orthorhombic BiAuS$_2$ (Amm2) by PET-OMat-S (machine-learned potential) (remark: without LO-TO splitting) => highest optical phonon frequency at Γ 223 cm^-1
Mg2ZrTiO6 (P4/mmm) by SevenNet-0 (machine-learned potential) => lowest zone-center optical phonon frequency (negative if imaginary) -310.2 cm^-1
rhombohedral AgMo (R-3m), using the MoCu cell parameters by r2SCAN+rVV10 => N(E) within ~0.2 eV of E$_F$ 0.619 states/eV per atom, mean carrier speed at the Fermi energy 7.057 10⁵ m/s
rhombohedral bismuth(III) sulfide (Bi$_2$S$_3$) (R-3m) by DFT-LDA => c$_{33}$ 55.64 GPa, c$_{44}$ 35.36 GPa, ν$_{VRH}$ 0.243
tetragonal Al$_4$ZnPd (I422), (100) plane strained biaxially by +1.2% by GGA-PBE => N(E) within ~0.2 eV of E$_F$ 0.369 states/eV per atom, energy relative to the unstrained structure 1.729 meV/atom, mean in-plane normal stress in the tension-positive convention 1.199 GPa
tetragonal Pb$_2$Cs$_2$Cl$_3$I$_3$ (P-4m2), pressure: 1.5 GPa by GGA-PBE => unit-cell edge length a 5.931 Å, cell length c 12.01 Å, density ρ 4.588 g/cm^3, avg. NN distance r$_{NN}$ 3.138 Å, shortest center-to-vertex distance in the I coordination polyhedron 3.016 Å, maximum distance from I to its first-shell neighbors 3.244 Å
Na3AgO (Pm-3m), -2.4% biaxial strain in the (001) plane by GGA-PBEsol (remark: without LO-TO splitting) => highest optical phonon frequency at Γ 401 cm^-1
tetragonal PbSnCs$_2$Cl$_6$ (P4/mmm), +2% biaxial (001) strain at constant perpendicular cell length by GGA-PBE => hole effective mass (harmonic mean over directions) 0.164 m₀, energy relative to the unstrained structure 6.188 meV/atom, mean in-plane normal stress in the tension-positive convention 1.290 GPa
monoclinic VHfN$_2$F$_2$ (Pm), sheared by +2.25% between the [100] and [010] axes by RPBE => net spin moment 0.17 Bohr magnetons per atom
tetragonal Ni$_3$IrSi$_8$ (P4/mmm) by TPSS (remark: doubtful: it includes the strain energy of another functional's geometry) => formation enthalpy -0.39 eV/atom
Ga4Te2SeS (P3m1) by PBE+D3(BJ) (remark: doubtful) => density ρ 5.041 g/cm^3
rhombohedral ZrAl$_2$SrO$_6$ (R32) by SCAN (remark: doubtful: it includes the strain energy of another functional's geometry) => formation enthalpy -3.39 eV/atom
rock-salt SrS (Fm-3m), +3.6% biaxial strain in the (110) plane, other dimensions held by PET-MAD-S 1.6 (machine-learned potential) => energy relative to the unstrained structure 26.34 meV/atom, mean in-plane normal stress in the tension-positive convention 3.957 GPa
monoclinic yttrium hafnate (Y$_2$Hf$_2$O$_7$) (C2/m) by GGA-PBEsol => avg. NN distance at the Hf site (4 neighbors) 1.973 Å
LaFeSe3 (Pm-3m) by SevenNet-l3i5 (machine-learned potential) => G$_{Hill}$ 19.81 GPa, aggregate Young's modulus Y (VRH) 54.34 GPa, c$_{11}$ 119.9 GPa, c$_{12}$ 45.66 GPa, c$_{44}$ 12.66 GPa, ν$_{VRH}$ 0.371
cubic ZnMg$_3$O$_4$ (Pm-3m), sheared by +2.25% between the [001] and [110] axes by revPBE+U+D4 => relative permittivity ε$_r$ (electronic contribution, averaged over directions) 3.660, polarization-averaged long-wavelength refractive index 1.913
rhombohedral SnGe$_2$C (R3m) by MACE-MPA-0 (machine-learned potential) => B$_0$ 92 GPa
SnMgSiGeN4 (Cm) by r²SCAN => shortest center-to-vertex distance in the Mg coordination polyhedron 2.080 Å, maximum distance from Mg to its first-shell neighbors 2.136 Å
wurtzite aluminum antimonide (P6$_3$mc), +1% biaxial (0001) strain at constant perpendicular cell length by HSE06@PBE => calculated E$_g$^dir 1.365 eV [experiment: unstrained AlSb (phase not stated): smallest direct gap = 2.3 eV (298 K, at zone centre)]
orthorhombic Zn$_6$SnO$_7$ (Imm2) by MACE-MPA-0 (machine-learned potential) (remark: without LO-TO splitting) => highest optical phonon frequency at Γ 492 cm^-1
monoclinic Ti$_2$ZrHfO$_8$ (C2/m) by LAK => hole effective mass (harmonic mean over directions) 1.977 m₀
ordered In0.5Ga0.25Al0.25N (P3m1, trigonal), P3m1 configuration, 10% heteroatomic pairs by GGA-PBEsol => ΔE relative to the P3m1 ordered structure (40% unlike pairs) 2.220 meV/atom
Zn4S2SeTe (R3m) by GGA-PBE => volume 23.3 Å3/atom
tetragonal HfGe$_3$O$_8$ (P-42m) by GGA-PBEsol (remark: without LO-TO splitting) => highest optical phonon frequency at Γ 818 cm^-1
rhombohedral CuBa$_2$O$_2$Cl (R-3m), (0001) plane strained biaxially by +1% by PET-OMat-S (machine-learned potential) => volume 26.2 Å3/atom [experiment: unstrained CuBa2O2Cl (R-3m): volume = 24.99 Å³/atom (diffraction)]
LaAlO3 (R-3) by WC => calculated band gap 4.12 eV [experiment: LaAlO3 (perovskite): band gap = 5.6 eV (d-state bandgap)]
Cs2LiGaI6 (P4/mmm) by PET-MAD-S 1.6 (machine-learned potential) => lowest zone-center optical phonon frequency (negative if imaginary) -100.2 cm^-1
tetragonal BFN (Ba$_2$FeNbO$_6$) (P4/mmm) by GGA-PBEsol => volume 13.2 Å3/atom
SmCo4In2Si4 (I-42m) by GGA-PBE => formation enthalpy -0.47 eV/atom
rhombohedral Al$_4$NP$_3$ (R3m) by GGA-PBE => density ρ 2.456 g/cm^3, avg. NN distance r$_{NN}$ 2.201 Å, unit-cell edge length a 3.709 Å, cell length c 36.58 Å, d$_{avg}$ (Al site to first-shell neighbours) 2.270 Å
cubic scandium monotelluride (ScTe) (Fm-3m) by GGA-PBEsol => formation enthalpy -1.16 eV/atom
monoclinic zirconium(IV) chloride (ZrCl$_4$) (P2/c), sheared by +2.25% between the [010] and [001] axes by PBE+D3(BJ) (remark: doubtful) => electron band mass 3.19 m₀